Relaxed structures from a DFT study of interstitial Mg in MoS2 (R3m)

They can include metastable forms and reference structures, such as a clean host or a free molecule. Learned potentials proposed many of the starting structures, and made any amorphous part.

A periodic cell (MgMo16S32), relaxed in HSE06 with forces of up to 0.27 eV/Å left:
49
Lattice="6.3508 -3.6667 -6.1949 0 7.3333 -6.1949 6.3508 3.6667 6.1949" pbc="T T T"
S 7.876 0.955 -7.797
S 6.352 3.684 -7.749
S 9.512 3.694 -7.74
S 1.576 6.418 -7.714
S 8.009 6.4 -7.709
S 11.18 6.399 -7.392
Mo 7.827 -0.847 -6.253
Mo 4.764 -0.929 -6.186
Mo 6.316 1.845 -6.228
Mo 9.422 1.866 -6.247
Mo 1.617 4.592 -6.184
Mo 4.761 4.579 -6.225
Mo 7.939 4.574 -6.18
Mo 6.376 7.29 -6.241
Mo 6.465 -3.564 -6.087
Mo 11.039 4.47 -6.082
Mo 9.5 7.345 -6.082
S 4.739 0.935 -4.683
S 7.886 0.941 -4.699
S 3.196 3.654 -4.675
S 6.316 3.662 -4.674
S 4.775 6.419 -4.7
S 6.356 -1.739 -4.596
S 9.441 3.598 -4.594
S 1.68 6.404 -4.634
S 7.898 6.387 -4.624
S 11.161 6.403 -4.57
S 4.777 -0.93 -1.585
S 6.429 1.784 -1.621
S 12.66 1.819 -1.556
S 3.151 1.868 -1.574
S 4.726 4.604 -1.578
S 7.942 4.586 -1.585
S 11.087 4.565 -1.552
S 9.515 7.339 -1.555
S 9.559 1.778 -1.517
S 6.323 7.37 -1.503
Mo 3.2 -0.018 -0.051
Mo 4.872 2.706 -0.117
Mo 7.971 2.749 -0.047
Mo 6.364 5.498 -0.046
Mo 9.516 5.502 -0.031
S 3.112 1.847 1.395
S 4.728 4.641 1.421
S 6.448 1.772 1.461
S 7.93 4.577 1.495
S 9.522 1.88 1.571
S 6.393 7.291 1.552
Mg 4.75 2.731 2.776

A periodic cell (MgMo16S32), relaxed in DD-RSH-CAM:
49
Lattice="6.3508 -3.6667 -6.1949 0 7.3333 -6.1949 6.3508 3.6667 6.1949" pbc="T T T"
Mo 6.396 3.701 -12.275
S 7.903 0.971 -7.807
S 4.801 6.364 -7.807
S 3.166 3.678 -7.739
S 6.38 3.686 -7.745
S 9.549 3.711 -7.712
S 7.994 6.409 -7.715
S 11.121 6.419 -7.414
Mo 4.755 -0.913 -6.184
Mo 7.857 -0.804 -6.248
Mo 6.352 1.858 -6.224
Mo 9.462 1.859 -6.246
Mo 1.594 4.583 -6.18
Mo 4.784 4.574 -6.221
Mo 7.954 4.588 -6.177
Mo 3.253 7.226 -6.248
Mo 6.356 7.267 -6.243
Mo 11.111 4.528 -6.082
Mo 9.476 7.36 -6.085
S 4.762 0.948 -4.681
S 7.918 0.96 -4.678
S 3.198 3.656 -4.678
S 6.345 3.664 -4.671
S 4.8 6.381 -4.673
S 6.351 -1.762 -4.629
S 9.485 3.62 -4.623
S 1.66 6.4 -4.63
S 7.886 6.399 -4.619
S 11.115 6.416 -4.557
S 3.109 1.801 -1.57
S 6.376 1.804 -1.589
S 4.748 4.61 -1.588
S 7.958 4.593 -1.588
S 9.546 1.8 -1.517
S 12.661 1.798 -1.515
S 11.113 4.578 -1.546
S 6.335 7.372 -1.512
S 7.896 10.082 -1.511
Mo 4.757 2.732 -0.119
Mo 6.394 5.508 -0.05
Mo 7.968 2.776 -0.049
Mo 9.526 5.504 -0.029
S 3.072 1.78 1.386
S 6.4 1.793 1.422
S 4.751 4.64 1.422
S 7.947 4.586 1.495
S 9.507 1.898 1.567
S 6.401 7.282 1.565
Mg 4.706 2.714 2.745
